Calculated properties

Q: What does r2SCAN meta-GGA give for intermetallic WMn3Pd12 in #123?
A: The cell volume per atom is 14.9 A^3/atom.

Q: What does r2SCAN meta-GGA give for ZrTi3Sb4 in R3?
A: The cell volume per atom is 20.5 A^3/atom.

Task: estimate the r2SCAN meta-GGA result for intermetallic MnIrPd6 in #225.
Answer: cell volume per atom 14.8 A^3/atom

Task: estimate the r2SCAN meta-GGA result for intermetallic TaTcIrAl in #216.
Answer: cell volume per atom 14.9 A^3/atom

Experiment gives Na2PdP2O7 (C2/c) a volume of 12.96 Å³/atom (diffraction).
Task: estimate the r2SCAN meta-GGA result for Na2PdP2O7 in C2/c.
Answer: cell volume per atom 12.9 A^3/atom

Q: What does r2SCAN meta-GGA give for intermetallic Y5Fe2Cu in #140?
A: The cell volume per atom is 24.5 A^3/atom.

Q: What does r2SCAN+rVV10 give for potassium ruthenium chloride (K3RuCl6) in #14?
A: The cell volume per atom is 27.0 A^3/atom.

Q: What does r2SCAN+rVV10 give for ZrTe2Br5 in C2/m?
A: The cell volume per atom is 34.1 A^3/atom.

Q: What does r2SCAN meta-GGA give for FePt8Al2 in C2/m?
A: The cell volume per atom is 14.8 A^3/atom.

Q: What does r2SCAN meta-GGA give for Li4Au2PbGe in P-4m2?
A: The cell volume per atom is 16.5 A^3/atom.

Experiment gives CuAl(SO4)2Cl·14H2O (P-1) a volume of 9.32 Å³/atom (diffraction).
Q: What does r2SCAN+rVV10 give for aubertite (CuAl(SO4)2Cl·14H2O)?
A: The cell volume per atom is 9.1 A^3/atom.

Q: What does r2SCAN meta-GGA give for CoSbTe in #10?
A: The cell volume per atom is 21.0 A^3/atom.

Q: What does r2SCAN meta-GGA give for La5Cu in C2/m?
A: The cell volume per atom is 33.5 A^3/atom.

Q: What does r2SCAN+rVV10 give for lanthanum copper gallium selenide (La3CuGaSe7) in #173?
A: The cell volume per atom is 25.2 A^3/atom.

Q: What does r2SCAN meta-GGA give for intermetallic CrIr4Ga3 in #123?
A: The cell volume per atom is 13.8 A^3/atom.

Task: estimate the r2SCAN meta-GGA result for intermetallic Cu3Al in #123.
Answer: cell volume per atom 12.1 A^3/atom

Q: What does r2SCAN+rVV10 give for rubidium magnesium bromide (Rb3MgBr5) in #140?
A: The cell volume per atom is 34.5 A^3/atom.

Q: What does r2SCAN+U give for lanthanum chromium fluoride (LaCrF7) in #14?
A: The cell volume per atom is 15.0 A^3/atom.

Task: estimate the r2SCAN meta-GGA result for actinium copper iridium oxide (AcCuIrO5) in #2.
Answer: cell volume per atom 12.6 A^3/atom

Task: estimate the r2SCAN meta-GGA result for SnAlSbO6 in #163.
Answer: cell volume per atom 10.7 A^3/atom

Q: What does r2SCAN meta-GGA give for AlRb2Te3O12 in #166?
A: The cell volume per atom is 14.0 A^3/atom.

Task: estimate the r2SCAN+rVV10 result for C16H12O in #2.
Answer: cell volume per atom 9.1 A^3/atom

Experimentally, PtPb4 (P4/nbm) has a volume of 26.55 Å³/atom (diffraction).
Q: What does r2SCAN meta-GGA give for intermetallic PtPb4 in #125?
A: The cell volume per atom is 27.6 A^3/atom.

Task: estimate the r2SCAN+rVV10 result for Ba2GeTe5 in #8.
Answer: cell volume per atom 37.8 A^3/atom

Q: What does r2SCAN meta-GGA give for SrPdZn6 in P4/mmm?
A: The cell volume per atom is 18.8 A^3/atom.

Q: What does r2SCAN+rVV10 give for rubidium sodium magnesium bromide (RbNaMgBr4) in #11?
A: The cell volume per atom is 32.3 A^3/atom.

Q: What does r2SCAN+rVV10 give for strontium lead bromide (SrPb2Br6) in #12?
A: The cell volume per atom is 34.7 A^3/atom.

Task: estimate the r2SCAN+rVV10 result for Cs2Se2S in Cmc21.
Answer: cell volume per atom 36.6 A^3/atom

Task: estimate the r2SCAN meta-GGA result for CdSeF6 in #148.
Answer: cell volume per atom 14.5 A^3/atom

Q: What does r2SCAN+rVV10 give for Cs3PSe4 in #62?
A: The cell volume per atom is 36.6 A^3/atom.

Q: What does r2SCAN+U give for calcium gadolinium molybdenum oxide (Ca2GdMoO6) in #14?
A: The cell volume per atom is 13.2 A^3/atom.

Task: estimate the r2SCAN meta-GGA result for intermetallic BaAu2Zn9 in #141.
Answer: cell volume per atom 17.2 A^3/atom